Computed values

Within TPSS, TaTi2W3 [P3m1] (+1.6% biaxial strain in the (0001) plane, other dimensions held) is found to have a near-Fermi-level density of states (DOS, window half-width ≈ 0.2 eV) of 1.094 states/eV per atom.
PdIn3 [Pm-3m] (on the lattice of PdCd3) was studied in DFT (PBE), where its Fermi-surface average of vF equals 11.39 10⁵ m/s.
Within GFN1-xTB (tight binding), NbW2ReS8 [Pmm2] (+0.8% uniaxial strain along [001]) (remark: doubtful: it relaxed to a cell whose proportions differ from the given one's by over 8%) is found to have a reciprocal of the direction-averaged inverse hole effective mass of 0.680 m0, an E_strained − E_unstrained of 0.518 meV atom⁻¹ and a longitudinal stress in uniaxial tension (+) or compression (−) of 1.236 GPa.
Within r2SCAN+D3(BJ)-ATM, tetragonal chalcocite (Cu2S) (+0.5% uniaxial strain along [110]) (remark: doubtful) is found to have a reciprocal of the direction-averaged inverse hole effective mass of 0.991 m0. Experiment gives Cu2S (P21/c) a hole mass of 1.82 m_e (2.2e+19 carriers per cm³, 300 K, undoped).
Al2Ga2Ni7 [P-6m2] was studied in DFT (PBE), where its near-Fermi-level density of states (DOS, window half-width ≈ 0.4 eV) equals 0.645 states/eV per atom.
MgO6Sn5 [P4mm] was studied in r2SCAN+D3(BJ), where its unit-cell edge length a equals 3.820 angstrom, its c-axis length equals 14.22 angstrom, its density equals 5.713 g/cc, its ⟨dNN⟩ equals 2.154 angstrom, its shortest O–neighbor distance in the first coordination shell equals 1.962 angstrom and its d_max from O to its first coordination shell equals 2.248 angstrom.
Within DFT (PBEsol), Br6Cs2NaSc [Fm-3m] (on the lattice of Cs2NaScI6) is found to have a ⟨dNN⟩ of 3.043 angstrom and an avg. NN distance at the Br site (2 neighbors) of 2.963 angstrom.
Within DFT (PBE), B2 TiZn [Pm-3m] (started as Pmma) is found to have a volume per atom of 15.6 Å^3/atom.
Ba2O6SnZr [Fm-3m] was studied in GW (G0W0 from PBE), where its calculated lowest direct bandgap equals 5.990 eV. Measurements on BaZr0.5Sn0.5O3 (alloy, Pm-3m) find a band gap of 4.2 eV (UV-vis diffuse reflectance at room temperature).
Within WC, MoS7SeTi3 [P3m1] is found to have a near-Fermi-level density of states (DOS, window half-width ≈ 0.4 eV) of 0.336 states/eV per atom.
CrN4Ti3 [C2/m] was studied in MACE-MPA-0 (machine-learned potential), where its formation energy per atom equals -1.44 eV per atom.
Co2Pd [I4/mcm] was studied in DFT-LDA, where its near-Fermi-level density of states (DOS, window half-width ≈ 0.2 eV) equals 1.313 states/eV per atom, its spin polarization near the Fermi level equals -75.05 % and its largest on-site spin moment equals 1.788 μ_B.
Within r2SCAN meta-GGA, GeSi2 [P-3m1] (-2% biaxial strain in the (0001) plane) is found to have a volume per atom of 20.4 Å^3/atom.
KCuCrN2 [P-4m2] was studied in PET-OMat-S (machine-learned potential) (remark: without LO-TO splitting), where its top zone-centre optical mode equals 516 cm-1.
Mo3ReSe8 [Pmm2] was studied in PBE+D3(BJ), where its unit-cell edge length a equals 3.251 angstrom, its b lattice parameter equals 12.73 angstrom, its c-axis length equals 5.669 angstrom, its density equals 7.826 g/cc and its ⟨dNN⟩ equals 2.517 angstrom.
CGe [Cm] (+2.4% uniaxial strain along [010]) was studied in PET-OMAD-S (machine-learned potential), where its E_strained − E_unstrained equals 6.041 meV atom⁻¹ and its longitudinal stress in uniaxial tension (+) or compression (−) equals 6.267 GPa.
Ba2ZnMoO6 [Fm-3m] (at 16 GPa) was studied in DFT (PBEsol), where its minimum optical phonon frequency ω_min at the Γ point (imaginary modes negative) equals 124.1 cm-1, its mean high-frequency relative permittivity equals 5.533, its zero-frequency electronic refractive index (directional average) equals 2.352 and its signed birefringence (nε − nω) equals 0.000.
Within rVV10, a sheet of PbGeSe2Te (remark: doubtful) is found to have a vacuum work function of 5.80 eV.
Within AM05, Ni6Pt [C2/m] (no spin) is found to have a calculated band gap of 0.00 eV.
Within PBE+D3(BJ), TaSbI [P3m1] (on the lattice of TaAsI) is found to have a near-Fermi-level density of states (DOS, window half-width ≈ 0.2 eV) of 0.628 states/eV per atom and a Fermi-surface average of vF of 4.814 10⁵ m/s.
NiSnSb2 [R3m] was studied in WC (remark: doubtful: it includes the strain energy of another functional's geometry), where its formation energy per atom equals 0.11 eV per atom.
Sc3In2N5 [R-3m] (+2% uniaxial strain along [0001], other dimensions held) was studied in vdW-DF-C09, where its reciprocal of the direction-averaged inverse hole effective mass equals 0.418 m0.
Within DFT (PBEsol), rhombohedral RbGeI3 [R3m] is found to have a Debye temperature ΘD from the average sound velocity of 140.8 K.
Within DFT-LDA, NiSbTb [F-43m] is found to have a formation energy per atom of -0.93 eV per atom.